We ran HSEsol on LaLuAg2Cu2Zn6 [Imm2] and found that its cell volume per atom is 17.1 Å³/atom.

We ran r2SCAN+rVV10 on Ga2In2PSb3 [P3m1] and found that its cell volume per atom is 29.3 Å³/atom.

We ran r2SCAN on AlKSe2 [I-42d] and found that its electron effective mass m* is 0.28 m_0.

When InAlN2 [P-4m2] is calculated with PET-OMat-S (machine-learned potential), the cell volume per atom is 13.1 Å³/atom.

When Al5PBi2Sb2 [R3m] ((0001) biaxial strain, ε = +0.8%) is calculated with PET-OMat-S (machine-learned potential) (remark: without LO-TO splitting), the highest-frequency Γ mode without LO–TO splitting is 404 cm⁻¹.

We ran HSEsol on IrBaGeO6 [P312] (remark: not the ground state; doubtful) and found that its calculated E_gap is 0.96 eV.

We ran LDA on Ga4P3Sb [P3m1] and found that its heat of formation is -0.27 eV per atom.

When TaTi2ZrGe2 [P4mm] is calculated with r2SCAN, the room-temperature resistivity is 32.4 uOhm cm.

When B4PBiSb2 [R3m] is calculated with rSCAN (remark: doubtful: it includes the strain energy of another functional's geometry), the heat of formation is 0.39 eV per atom.

We ran vdW-DF3-opt2 on Ga2Te2Se [I4_1md] and found that its heat of formation is -0.28 eV per atom.

When PdTaHfSb3 [I2_12_12_1] is calculated with HSE06 (remark: doubtful), the ΔE_mix vs. P-4m2 Ta2PdSb3 and P-4m2 Hf2PdSb3 is 11.34 meV/atom.

We ran optB88-vdW on AuNiMoTi [P4mm] and found that its heat of formation is -0.17 eV per atom.

We ran r2SCAN+rVV10 on Bi2As2STe5 [R3m] and found that its electron effective mass m* is 0.14 m_0.

We ran LDA on GaY [Cmcm] and found that its cell volume per atom is 22.4 Å³/atom. Experimentally, it has a volume of 23.79 Å³/atom (diffraction).

We ran HSE06 on AlWSeS3 [Amm2] and found that its heat of formation is -0.50 eV per atom.

We ran PBEsol on Ti4GeSi [I422] and found that its incompressibility is 144 GPa.